Simulation summary

O6 Rb1 Si2 Y1 (space group C2/c) by DFT-r2SCAN -> field gradient Vzz (Rb) 3.65 ×10²¹ V/m², field gradient's asymmetry (Rb) 0.50, quadrupole coupling size (Rb) 11.8 MHz, highest NQR line (Rb) 6.13 MHz, field gradient Vzz (Y) 11.7 ×10²¹ V/m², field gradient's asymmetry (Y) 0.17
O4 Se1 Si1 Tb2 (space group Pbcm) by DFT-r2SCAN -> volume 14.2 Å³/atom; vs experiment: volume = 14.25 Å³/atom (153 K, diffraction)